Compound; Symmetry; Case; Method; Result; expt.
Ga2Sn2S5; Pna2_1; at the r2SCAN geometry; B3LYP; computed band gap 2.82 eV; Ga2Sn2S5 (orthorhombic): band gap = 2.14 eV
PbTaSe2; P-6m2; -; optB88-vdW; formation energy -0.67 eV per atom; -
GdNi; Cmcm; -; optB88-vdW; formation energy -0.48 eV per atom; formation enthalpy = -60 kJ/mol (298 K, high temperature calorimetry)
La2ZrS5; Pnma; -; r2SCAN meta-GGA; volume 22.2 Å³ per atom; volume = 21.71 Å³/atom (100 K, diffraction)
Zn3As2; P4_2/nmc; -; DFT (PBE); formation energy -0.14 eV per atom; formation enthalpy = -0.282 eV/atom
NaB3O5; P2_1/c; -; r2SCAN+rVV10; "lattice constant a 8.770 Å; lattice constant b 11.083 Å; lattice constant c 12.025 Å; cell angle β 89.79 degrees"; -
demicheleite-(Cl) (BiSCl); Pnma; -; r2SCAN+D3; "lattice constant a 7.819 Å; lattice constant b 3.990 Å; lattice constant c 9.926 Å"; a = 7.7, b = 4, c = 9.87 Å (diffraction, on the paper's own axes)
Ca(OH)2; P-3m1; -; rVV10; bulk modulus 42 GPa; bulk modulus = 32.4 GPa (trigonal portlandite (brucite group), single crystal, Brillouin spectroscopy)
Bi2Hg3S2Cl8; C2/m; after r2SCAN+rVV10 structural relaxation; G0W0@r2SCAN; computed least direct gap 4.73 eV; band gap = 3.26 eV (optical measurement)
chalcopyrite CuAlSe2; -; -; PBE0; "lattice constant a 5.634 Å; lattice constant c 11.039 Å"; a = 5.604, c = 10.977 Å (chalcopyrite)
FePS3; C2/m; -; PBE0; computed least direct gap 3.45 eV; -
LuFe2O4; R-3m; -; RPBE; "longitudinal speed of sound 5.65 km/s; transverse speed of sound 2.84 km/s; Debye temperature 407 K"; -